crystal, space group, case, measured, functional, remark, work function [eV]
tetragonal LaRhGe(110) slab, I4₁md, 4.6 Å film, -, HISS+SOC, -, 3.1
orthorhombic Mo₂RhNi(110) slab, Pmmm, 11.0 Å film, -, r2SCAN meta-GGA, -, 5.0
ScSb5Se6Te3, -, "P substituting for Te (site 3 of 3) in a sheet, 1 in 9", -, HSE06 hybrid DFT, "doubtful: the k-mesh, or the interpolation on it, may be too coarse", 5.2
face-centered cubic Zr(110) slab, -, 11.0 Å film, Zr (P63/mmc): work function 4.05 eV (photoelectric measurement), r2SCAN meta-GGA, -, 3.2
tetragonal CuAu₅Sn₄(110) slab, I4, 11.8 Å film, -, GGA-PBEsol, -, 4.4
tetragonal LaRhGa₃(100) slab, I4mm, 8.6 Å film, -, r2SCAN+SOC, -, 3.9
NiSiSe, -, "(100) film, about 8 Å thick, with Te for the outermost Se", -, GGA-PBEsol, doubtful, 4.6
hexagonal CaMgIn(101̄0) slab, P6̄2m, 6.9 Å film, -, vdW-DF2, -, 2.4
Ag5Al, P-62m, "(10-10) surface, 12.8 Å film", -, GGA-PBEsol, -, 4.4
tetragonal Hf₅Co₄Zn(110) slab, P4/mmm, 4.4 Å film, -, GGA-PBEsol, -, 3.9
MgNiSi, Pnma, "(010) surface, 5.9 Å film", -, r2SCAN+rVV10, -, 4.3
tetragonal Sr₂Pd₂Ag(100) slab, P4/mbm, 18.5 Å film, -, HSE06 hybrid DFT, -, 2.4